Simulation summary

With r2SCAN meta-GGA, we obtain for FeNiSi4 [I41/amd] a volume of 13 A^3/atom.

With r2SCAN meta-GGA, we obtain for Ag2CdSnSe4 [Pmn21] a volume of 28 A^3/atom.

Calculations on O6SbSr2Zn [Fm-3m, #225] with r2SCAN meta-GGA yield a volume of 13 A^3/atom.

With DFT (PBEsol), we obtain for C3V4 [Cmmm, #65] a volume of 10 A^3/atom.

With r2SCAN meta-GGA, we obtain for Ac2AlO6Sc [C2/m, #12] a volume of 13 A^3/atom.

Calculations on BaMgSi [P4/nmm, #129] with r2SCAN+rVV10 yield a volume of 28 A^3/atom. Experimentally, BaMgSi (P4/nmm) has a volume of 27.88 Å³/atom (diffraction).

With r2SCAN+rVV10, we obtain for NdPrTe2 [R-3m, #166] a volume of 32 A^3/atom.

With r2SCAN meta-GGA, we obtain for ScGaTi4Nb2O16 [P2] a volume of 11 A^3/atom.